orthorhombic Ga2AlN3 (gallium aluminum nitride) in Imm2, (010) surface plane, 9.5 Å thin film
functional: DFT-PBEsol
computed band gap: 2.1 eV
experimental value: Ga2AlN3 (alloy, P63mc): band gap = 4.09 eV (film, photoluminescence peak)

Ag3Au intermetallic, thin film exposing the (111) face, ≈9 Å thick, Au → Sb substitution at the outermost Au sites
functional: DFT-PBE
work function: 4.4 eV

Mg3ZnO4 in Cm, Al substituting for Mg (site 1 of 3), under -1.5% of biaxial strain in the (11-20) plane, 8.33% Al
functional: DFT-PBEsol
lattice constant a: 5.602 Å
lattice constant b: 3.335 Å
lattice constant c: 10.03 Å
mean distance from the doped site to its 4 nearest neighbours: 1.803 Å
change in volume per atom: 0.088 %

orthorhombic Pb2OFCl in Cmme
functional: SevenNet-l3i5 (machine-learned potential)
volume: 22 Å³ per atom
experimental value: volume = 20.61 Å³/atom (diffraction)